SnCuNa₂Cl₆ (#146); PET-OMat-S (machine-learned potential); bulk modulus: 30 GPa
MgPb3S4 (C2/m), +1% biaxial strain in the (001) plane; rSCAN; calculated smallest direct gap: 1.624 eV
rock salt scandium monoselenide (#225), -4.5% (111) biaxial strain; HSE06 hybrid DFT; volume: 19.5 Å³ per atom; vs experiment: unstrained ScSe (Fm-3m): volume = 20.09 Å³/atom (diffraction)
Zn₅MgSe₆ (#146); r2SCAN meta-GGA; hole mass (harmonic mean over directions): 0.392 m_e